First-principles data

rev-vdW-DF2 predicts that Cr3B4 (Immm, #71) has an a-axis lattice constant of 2.932 Å, a unit cell dimension b of 2.909 Å and a lattice parameter c of 12.984 Å. When it is measured, a = 2.949, b = 2.992 Å (powder, X-ray diffraction, on the paper's own axes).
CAM-B3LYP predicts that defect chalcopyrite HgGa2S4 (with r2SCAN cell and atomic positions) has a calculated band gap E_g of 5.27 eV. In experiments on it, the band gap is 2.84 eV (single crystal, photoelectric measurements).
BEEF-vdW predicts that Cr2(SO4)3 (R-3, #148) has a site-resolved spin magnetic moment of Cr of 2.45 μ_B.
r²SCAN+rVV10 gives α-Zr (P63/mmc, #194) an effective isotropic shear modulus μ of 41.3 GPa, an isotropic Young's modulus of 108 GPa, a polycrystalline Poisson's ratio ν of 0.313, a C11 of 156 GPa, a C12 of 64.5 GPa and a C13 of 64.8 GPa. Experiment gives it a shear modulus of 36 GPa (α (hcp)), a Young's modulus of 96.5 GPa (298 K), a Poisson's ratio of 0.35 (298 K, grade 702, commercial purity), a C11 of 144 GPa (experimental value quoted from Landolt-Börnstein), a C12 of 73 GPa (hexagonal, single crystal, 298 K) and a C13 of 65.3 GPa (single crystal, 298 K).
r²SCAN predicts that dimorphite (As4S3) has an effective isotropic shear modulus μ of 3.42 GPa, an isotropic Young's modulus of 8.58 GPa, a polycrystalline Poisson's ratio ν of 0.254, a C11 of 12.1 GPa, a C12 of 4.4 GPa and a C13 of 4.3 GPa.
revTPSS gives CoB (Pnma, #62) a volume of 7.5 Å³ per atom. In the lab, CoB (Pnma) shows a volume of 7.86 Å³/atom (diffraction).
PET-OMATPES (a learned potential that was trained on r²SCAN), at its own relaxed structure and not DFT's predicts that wüstite (FeO) has an enthalpy of formation of -1.21 eV atom⁻¹. As measured, it has a formation enthalpy of -272 kJ/mol.
B3LYP gives BiCdO2Cl (P21/m, #11) (remark: it relaxed far from the starting structure) a calculated band gap E_g of 4.26 eV.
B3LYP predicts that YIG (Y3Fe5O12) has a Θ_D of 562 K. In experiments on it, the Debye temperature is 600 K.
rev-vdW-DF2 gives Ti2InC (P63/mmc) an a-axis lattice constant of 3.128 Å and a lattice parameter c of 14.082 Å. In experiments on Ti2InC (P63/mmc), a = 3.134, c = 14.077 Å (polycrystal, X-ray diffraction).
HSE predicts that hexagonal HoMnO3 (P63cm, #185) (remark: 4f moments left out) has a net magnetic moment μ of 0.27 μB/atom.
SCAN predicts that SmCrO3 (Pnma) has an enthalpy of formation of -3.24 eV atom⁻¹.
BLYP predicts that corundum-type V2O3 (R-3c) has an enthalpy of formation of -2.41 eV atom⁻¹. As measured, it has a formation enthalpy of -1219.6 kJ/mol (rhombohedral, 298 K).
r²SCAN predicts that β-PdH has an enthalpy of formation of -0.06 eV atom⁻¹.
rev-vdW-DF2 gives antifluorite Li2Te (Fm-3m) a volume of 22.8 Å³ per atom. When it is measured, the volume is 22.93 Å³/atom (diffraction).
BEEF-vdW, with its ensemble's spread predicts that YCu2 (Imma, #74) has an enthalpy of formation of -0.29 eV atom⁻¹.